* Mo3 Rh8 W1 (Cm, no. 8): BEEF-vdW computed bandgap energy 0.00 eV
* Mg5Rh4Ga2 (P-1), (001) surface, 22.4 Å film: DFT-HSE06 computed bandgap energy 0.00 eV
* In2 O5 Sr2 (C2/m, no. 12), (100) surface plane, t_film = 19.2 Å: HSEsol computed bandgap energy 2.63 eV
* Mg1 Sn1 Zr1, slab model of the (001) surface, with a thickness of about 8 Å, orientation given in the ordered crystal's own axes: DFT-HSE06 computed bandgap energy 0.00 eV
* Mo2 Ta3 W2 (Fmmm, no. 69): HISS computed bandgap energy 0.00 eV
* Ta2Ru3Al (P4/mmm): DFT-HSE06 computed bandgap energy 0.00 eV
* Ag2 Au5 Pd2 (C2/m, no. 12): HISS computed bandgap energy 0.00 eV
* In1 Mg2 N1 (P63/mmc, no. 194), (11-20) surface plane, t_film = 4.8 Å: DFT-HSE06 computed bandgap energy 0.00 eV
* Ca1 N1 Rh1 Si1 (P4/nmm, no. 129), (100) surface plane, t_film = 5.8 Å: DFT-PBEsol computed bandgap energy 0.00 eV
* Co2 Fe6 N1 (I4/mmm, no. 139), (101) surface plane, t_film = 12.3 Å: DFT-HSE06 computed bandgap energy 0.00 eV
* Mn3Pt (Pm-3m): HSEsol computed bandgap energy 0.00 eV; vs experiment: Mn3Pt (cubic L1_2, Pm-3m): band gap = 0 eV (metallic, no gap)
* Ir1 Mg1 Ni1 Sc1 (F-43m, no. 216), (110) surface plane, t_film = 4.4 Å: PBEsol+DMFT computed bandgap energy 0.00 eV
* Ti4SiC2S (P-6m2), (11-20) surface, 4.6 Å film: PBEsol+DMFT computed bandgap energy 0.00 eV
* C1 S5 Y5 (C2/m, no. 12), (010) surface plane, t_film = 8.1 Å: DFT-HSE06 computed bandgap energy 0.00 eV
* Nb1 Ti2 Zn3 (P4/mmm, no. 123): DFT-PBEsol computed bandgap energy 0.00 eV
* In1 Ta3 (P4/mmm, no. 123), (110) surface plane, t_film = 7.2 Å: DFT (LDA) computed bandgap energy 0.00 eV